Calculated properties

We ran PBE on Ca2OsH6 (Fm-3m) and found that its Poisson's ratio (Hill average) is 0.218, its longitudinal speed of sound in a polycrystal is 4.867 km/s, its transverse speed of sound in a polycrystal is 2.924 km/s and its elastic Debye temperature is 438.7 K.
We ran PBEsol on fluorite CdF$_{2}$ (No. 225) (using the CaF$_{2}$ cell parameters) and found that its Poisson's ratio (Hill average) is 0.368, its longitudinal speed of sound in a polycrystal is 4.630 km/s, its transverse speed of sound in a polycrystal is 2.119 km/s and its elastic Debye temperature is 300.0 K. When unstrained CdF2 (Fm-3m) is measured, the Debye temperature is 328 K. When unstrained CdF2 (fluorite, Fm-3m) is measured, the Poisson's ratio is 0.358 (295 K, Hill average of single-crystal constants, ultrasonic pulse), the longitudinal speed of sound is 4.829 km/s (295 K, Hill average of single-crystal constants, ultrasonic pulse) and the transverse speed of sound is 2.26 km/s (295 K, Hill average of single-crystal constants, ultrasonic pulse).
When BaSe (No. 225) (using the BaTe cell parameters) is calculated with PBE, the Poisson's ratio (Hill average) is 0.156, the longitudinal speed of sound in a polycrystal is 2.822 km/s, the transverse speed of sound in a polycrystal is 1.801 km/s and the elastic Debye temperature is 166.9 K.
When NNb (No. 225) is calculated with PBE, the Poisson's ratio (Hill average) is 0.312, the longitudinal speed of sound in a polycrystal is 7.696 km/s, the transverse speed of sound in a polycrystal is 4.023 km/s and the elastic Debye temperature is 604.0 K. Experiment gives it a Poisson's ratio of 0.26 (sound velocity) and a Debye temperature of 363 K (calorimetric, heat capacity). Experiment gives NNb (hexagonal epsilon-NNb, P63/mmc) a longitudinal speed of sound of 8.77 km/s (ceramic, 300 K, ultrasonic interferometry) and a transverse speed of sound of 4.91 km/s (ceramic, 300 K, ultrasonic interferometry).
We ran optB88-vdW on Ag and found that its Poisson's ratio (Hill average) is 0.368, its longitudinal speed of sound in a polycrystal is 3.543 km/s, its transverse speed of sound in a polycrystal is 1.621 km/s and its elastic Debye temperature is 206.6 K. As measured, Ag (Fm-3m) has a Poisson's ratio of 0.37 (fcc, annealed), a longitudinal speed of sound of 3.65 km/s (polycrystal, 295 K), a transverse speed of sound of 1.59 km/s (293 K, isotropic solid) and a Debye temperature of 215 K (fcc, 298 K).
When Ca$_{3}$NbO$_{4}$ (No. 221) is calculated with PBEsol, the Poisson's ratio (Hill average) is 0.249, the longitudinal speed of sound in a polycrystal is 7.596 km/s, the transverse speed of sound in a polycrystal is 4.391 km/s and the elastic Debye temperature is 627.4 K.
We ran WC on Si and found that its Poisson's ratio (Hill average) is 0.231, its Vickers hardness (empirical estimate) is 9.292 GPa, its longitudinal speed of sound in a polycrystal is 8.711 km/s, its transverse speed of sound in a polycrystal is 5.149 km/s and its elastic Debye temperature is 624.7 K. As measured, it has a Poisson's ratio of 0.22 (298 K), a Knoop hardness of 1150 kgf/mm² (diamond, 300 K), a longitudinal speed of sound of 8600 m/s, a transverse speed of sound of 5.34 km/s and a Debye temperature of 658 K (diamond, below 4 K).
When Al2PdAu (Fm-3m) (on the lattice of Li2PdAu) is calculated with r²SCAN+rVV10, the Poisson's ratio (Hill average) is 0.384.
We ran PBE on GeHfPt (No. 216) (using the TiPtGe cell parameters) and found that its Poisson's ratio (Hill average) is 0.355, its longitudinal speed of sound in a polycrystal is 4.830 km/s, its transverse speed of sound in a polycrystal is 2.288 km/s and its elastic Debye temperature is 292.9 K.
We ran r2SCAN on double perovskite Br$_{6}$Cs$_{2}$InSb and found that its Poisson's ratio (Hill average) is 0.296, its longitudinal speed of sound in a polycrystal is 2.597 km/s, its transverse speed of sound in a polycrystal is 1.397 km/s and its elastic Debye temperature is 136.0 K.
When bcc Fe (initial structure: BCC) is calculated with PBE, the Poisson's ratio (Hill average) is 0.308, the longitudinal speed of sound in a polycrystal is 6.041 km/s, the transverse speed of sound in a polycrystal is 3.182 km/s and the elastic Debye temperature is 471.4 K. As measured, it has a Poisson's ratio of 0.29 (α, bcc), a longitudinal speed of sound of 5950 m/s (polycrystal, electrolytic), a transverse speed of sound of 3200 m/s and a Debye temperature of 467 K (bulk Fe, approximate value).
We ran PBEsol on rock-salt YAs (Fm-3m) and found that its Poisson's ratio (Hill average) is 0.232, its longitudinal speed of sound in a polycrystal is 5.201 km/s, its transverse speed of sound in a polycrystal is 3.073 km/s and its elastic Debye temperature is 352.5 K.
When cuprite (Cu$_{2}$O) is calculated with LDA, the Poisson's ratio (Hill average) is 0.493, the longitudinal speed of sound in a polycrystal is 4.732 km/s, the transverse speed of sound in a polycrystal is 0.566 km/s and the elastic Debye temperature is 83.38 K. Experimentally, it has a Poisson's ratio of 0.453 (Cu2O type, 293 K, Hill average from single-crystal elastic constants, ultrasonic pulse), a longitudinal speed of sound of 4.5 km/s (single crystal) and a Debye temperature of 187.8 K (cubic, single crystal, 293 K, from elastic constants, from Hill average of single-crystal elastic constants, ultrasonic pulse).
We ran r2SCAN on cubic Laves phase Al$_{2}$Ca and found that its Poisson's ratio (Hill average) is 0.192, its longitudinal speed of sound in a polycrystal is 7.074 km/s, its transverse speed of sound in a polycrystal is 4.366 km/s and its elastic Debye temperature is 517.9 K.
When NSc (No. 216) (using the InN cell parameters) is calculated with optB86b-vdW, the Poisson's ratio (Hill average) is 0.296, the longitudinal speed of sound in a polycrystal is 7.254 km/s, the transverse speed of sound in a polycrystal is 3.905 km/s and the elastic Debye temperature is 517.1 K. In experiments on unstrained NSc (Fm-3m), the Debye temperature is 721 K.
When Zr4C3N (Pm-3m) is calculated with PBE, the Poisson's ratio (Hill average) is 0.200, the longitudinal speed of sound in a polycrystal is 8.294 km/s, the transverse speed of sound in a polycrystal is 5.081 km/s and the elastic Debye temperature is 713.3 K.